Simulation summary

Q: What does r²SCANh give for tetragonal BiNOTh2 in #131?
A: The computed minimum direct band gap is 1.05 eV, the D_calc is 10.79 g/cm^3 and the ΔE vs. competing phases is -72 meV per atom.

Q: What does HSE06 give for TlMgCl3 in Pnma?
A: The computed minimum direct band gap is 5.30 eV.

Q: What does LAK give for half-Heusler LiPZn?
A: The computed minimum direct band gap is 2.58 eV.

Q: What does HSEsol give for BaY2Se4 in Pm?
A: The computed minimum direct band gap is 2.30 eV, the D_calc is 4.68 g/cm^3 and the ΔE vs. competing phases is 62 meV per atom.
In experiments on BaY2Se4 (CaFe2O4 type, Pnma), the density is 5.17 g/cm³ (X-ray).

Task: estimate the r2SCAN result for monoclinic CuLiMnS2 in #11.
Answer: computed minimum direct band gap 1.63 eV

Task: estimate the HSEsol result for KTlHfCl6 in Pc.
Answer: computed minimum direct band gap 4.88 eV, computed E_g^SOC 4.66 eV, D_calc 3.99 g/cm^3 and ΔE vs. competing phases 0 meV per atom

Task: estimate the HSEsol result for BiTh3Se4Br in Pm.
Answer: computed minimum direct band gap 0.16 eV and D_calc 9.25 g/cm^3

Q: What does r²SCANh give for trigonal O15Sr5Ta4 in #165?
A: The computed minimum direct band gap is 4.83 eV, the computed E_g^SOC is 4.70 eV, the D_calc is 7.31 g/cm^3 and the ΔE vs. competing phases is -14 meV per atom.
Experimentally, O15Sr5Ta4 (P-3m1) has a band gap of 4.75 eV (powder). Experimentally, O15Sr5Ta4 (hexagonal, P-3m1) has a band gap of 4.75 eV (powder).

Task: estimate the r2SCAN result for orthorhombic AuF7Mg in #74.
Answer: computed minimum direct band gap 2.02 eV

Task: estimate the r2SCAN result for hexagonal NaSbSr in #194.
Answer: computed minimum direct band gap 1.12 eV

Task: estimate the r²SCAN+U result for rhombohedral F6InLu in #148.
Answer: computed minimum direct band gap 5.77 eV

Q: What does HSE06 give for trigonal I6Li2Pt in #162?
A: The computed minimum direct band gap is 1.24 eV.

Task: estimate the HSE06 result for monoclinic AsCd3I3 in #6.
Answer: computed minimum direct band gap 1.79 eV

Q: What does HSEsol give for CsAgBr3 in I4/mmm?
A: The computed minimum direct band gap is 0.32 eV, the D_calc is 4.97 g/cm^3 and the ΔE vs. competing phases is -6 meV per atom.

Task: estimate the HSE06 result for cubic Cu3MgS4Sc in #215.
Answer: computed minimum direct band gap 2.87 eV

Q: What does r²SCAN+rVV10 give for tetragonal AgF6Ru in #132?
A: The computed minimum direct band gap is 1.14 eV.

Q: What does HSE06 give for cubic F6K2MgNb in #225?
A: The computed minimum direct band gap is 2.47 eV.

Task: estimate the r²SCAN+U result for monoclinic Co2F12K5 in #12.
Answer: computed minimum direct band gap 1.02 eV

Task: estimate the HSE06 result for KIn3Br4 in Pm-3m.
Answer: computed minimum direct band gap 1.56 eV

Task: estimate the HSEsol result for tetragonal Cs2Hg6S7 in #102.
Answer: computed minimum direct band gap 1.43 eV, computed E_g^SOC 1.42 eV, D_calc 6.97 g/cm^3 and ΔE vs. competing phases -10 meV per atom
In experiments on it, the band gap is 1.63 eV (single crystal, direct, undoped), the band gap is 1.65 eV and the density is 6.789 g/cm³ (tetragonal, 215 K, calculated from X-ray cell).

Task: estimate the HSE06 result for Ba3Cd2O4Br2 in I4/mmm.
Answer: computed minimum direct band gap 2.48 eV, D_calc 6.01 g/cm^3 and ΔE vs. competing phases 64 meV per atom

Task: estimate the HSE06 result for orthorhombic Cs2GaLiP2 in #72.
Answer: computed minimum direct band gap 2.06 eV

Task: estimate the HSE06 result for rhombohedral Br4CaGe in #166.
Answer: computed minimum direct band gap 3.34 eV

Q: What does r²SCANh give for rhombohedral Al2S4Zn in #160?
A: The computed minimum direct band gap is 1.87 eV, the D_calc is 2.99 g/cm^3 and the ΔE vs. competing phases is 125 meV per atom.
Measurements on Al2S4Zn (β', P63mc) find a density of 2.63 g/cm³ (298 K).